formula  space group  system  theory  remark  result  experiment
MoSSe  P-3m1  chromium-on-molybdenum substitution, -3% biaxial strain in the (0001) plane (indexed on the ordered cell), 1 in 8  PBE+D3(BJ)  doubtful  calculated width of the largest electronic gap close to E_F 0.618 eV; calculated energy separation between the highest filled and lowest empty states 0.618 eV  MoSSe (Janus 1H monolayer, P3m1): optical gap 1.75 eV (monolayer, 77 K, photoluminescence)
Pt3S2Se4  P-3m1  tin-on-platinum substitution (next to 6 Se), 1/12 substitution  rev-vdW-DF2  -  density of states within about 0.4 eV of the Fermi energy 0.201 states/eV per atom  -
KRbSr2Cl6  Cmmm  -  PET-MAD-S 1.6 (machine-learned potential)  -  heat of formation -2.6 eV per atom  -
GaInN2  P-4m2  silicon-on-gallium substitution, biaxial ε_∥ = -2% on (001), doping level 1/8  DFT (PBEsol)  -  calculated width of the largest electronic gap close to E_F 0.267 eV; calculated energy separation between the highest filled and lowest empty states 0.000 eV  In0.5Ga0.5N (alloy, wurtzite, P63mc): band gap 1.75 eV (film, 295 K, optical absorption)